Calculated properties

LiNiP (space group P4/nmm, #129)
functional: BLYP
enthalpy of formation: -0.62 eV per atom

WS₂, atomically thin sheet, biaxial strain ε_∥ = +3%
functional: PBEsol
mean nearest-neighbour distance: 2.419 angstrom
geometric thickness (center to center of the outermost atoms): 3.415 angstrom
shortest W nearest-neighbour distance: 2.395 angstrom
first-shell W bond distance (max.): 2.813 angstrom

CaF2-type CoSi₂, -1% isotropic strain within the (001) plane
functional: GFN1-xTB (tight binding)
volume per atom: 13.6 A^3/atom
measured: unstrained CoSi2 (Fm-3m): volume 12.87 Å³/atom (diffraction)

Sc3In2N5 (space group R-3m), -1% uniaxial strain along [0001]
functional: PBEsol
volume per atom: 11.7 A^3/atom

Zn₂SSe (space group P-4m2, #115), +2.25% isotropic strain within the (001) plane
functional: HSE06@PBE
theoretical smallest direct gap: 2.557 eV

Na₂PdAs₂ (space group Cmcm, #63)
functional: PBE
enthalpy of formation: -0.44 eV per atom

Ti₃IrSi₄ (space group Pm, #6)
functional: r2SCAN
volume per atom: 14.4 A^3/atom

TiO₂ (space group P4₂/nmc, #137)
functional: r2SCAN
volume per atom: 9.8 A^3/atom
measured: TiO2 (P42/mnm): volume 10.38 Å³/atom (diffraction)

InTaO₂ (space group R-3m, #166), under an applied pressure of 10 GPa
functional: PBEsol
density of states within about 0.2 eV of the Fermi energy: 0.315 states/eV per atom
mean magnitude of the group velocity on the Fermi surface: 7.009 10⁵ m/s

fcc Ni
functional: LDA (VWN)
remark: doubtful
magnetic moment: 0.00 μB/atom
measured: saturation moment per atom 0.616 μB (near 0 K)

Hf₈Al₄CN₃ (space group P-3m1, #164), +3% isotropic strain within the (0001) plane
functional: PBEsol
lattice constant a: 3.282 angstrom
c-axis lattice parameter: 27.80 angstrom
calculated density: 10.18 g/cm³
mean nearest-neighbour distance: 2.424 angstrom
shortest Hf nearest-neighbour distance: 2.247 angstrom
first-shell Hf bond distance (max.): 2.262 angstrom

Pb3Se2Te (space group P-3m1), +1.5% biaxial strain in the (0001) plane
functional: PBEsol
remark: without LO-TO splitting
highest-frequency Γ mode without LO–TO splitting: 138 cm-1

LiLa2RuO6 (space group P21/c), -2.25% biaxial strain in the (010) plane, other dimensions held
functional: vdW-DF2
magnetic moment: 0.30 μB/atom

Ge₂As₂Te₅ (space group P-3m1, #164), ordered P-3m1 structure with 29% unlike-atom pairs
functional: rVV10
lattice constant a: 4.226 angstrom
c-axis lattice parameter: 16.88 angstrom
calculated density: 5.934 g/cm³
mean nearest-neighbour distance: 2.961 angstrom
measured: Ge2As2Te5 (trigonal, P-3m1): a = 4.084, c = 17.01 Å, density 6.3 g/cm³ (X-ray density)

Ta₂NbN₃ (space group P-62m, #189)
functional: PET-OMAD-S (machine-learned potential)
enthalpy of formation: -1.33 eV per atom

Ru₃NiSi₈ (space group R-3m, #166)
functional: PBEsol
enthalpy of formation: -0.37 eV per atom

AlYO₃ (space group P3m1, #156), under an applied pressure of 4 GPa
functional: vdW-DF-cx
lowest zone-center optical phonon frequency (negative if imaginary): 159.1 cm-1

Ba₂HfZrO₆ (space group Fm-3m, #225)
functional: SevenNet-0 (machine-learned potential)
remark: without LO-TO splitting
highest-frequency Γ mode without LO–TO splitting: 782 cm-1

B1 InN, +1.5% equibiaxial strain in (001), other strain components zero
functional: PBE
total energy per atom referenced to zero strain: 5.930 meV/atom
mean biaxial stress (tension positive): 4.892 GPa

InGa3Al2Sb6 (space group Cm), -0.8% uniaxial strain along [010]
functional: PBEsol
first-shell Sb bond distance (max.): 2.789 angstrom
average lateral strain: 0.201 %

Ba2AlTaO6 (space group Fm-3m)
functional: GW (G0W0 from PBE)
theoretical bandgap energy: 5.14 eV

TaW₂Mo (space group P2/m, #10)
functional: r2SCAN
enthalpy of formation: -0.08 eV per atom

HfNbTi2O8 (space group P422), -2.4% biaxial strain in the (100) plane, other dimensions held
functional: PBEsol
magnetic moment: 0.08 μB/atom

WMoO₅ (space group C2/m, #12), ordered C2/m structure with 86% unlike-atom pairs
functional: r2SCAN
remark: doubtful: it includes the strain energy of another functional's geometry
total-energy difference E − E(ordered Amm2): -14.14 meV/atom

Rb3Mn2ZnF9 (space group P63/mmc)
functional: PBE+U
maximum local spin moment: 4.660 μB

α-CaF₂
functional: AM05
electron band mass: 0.55 mₑ

Mg3Cd2Zn3O8 (space group P3m1), -3% uniaxial strain along [1-100]
functional: PBE
average lateral strain: 1.015 %

Mn₃Fe₂Ni₅ (space group P4/mmm, #123)
functional: WC
density of states within about 0.2 eV of the Fermi energy: 0.952 states/eV per atom
degree of spin polarisation around E_F: -63.97 %
maximum local spin moment: 3.521 μB

MoReTe₄, atomically thin sheet
functional: PBEsol
remark: doubtful: it includes the strain energy of another functional's geometry
enthalpy of formation: -0.04 eV per atom

TiS₂, atomically thin sheet
functional: PBE
ionisation energy: 5.76 eV

La₂FeVO₆ (space group P4/mmm, #123)
functional: PBE
magnetic moment: 0.40 μB/atom

IrNi2Cu (space group Cmcm)
functional: PBE
theoretical bandgap energy: 0.00 eV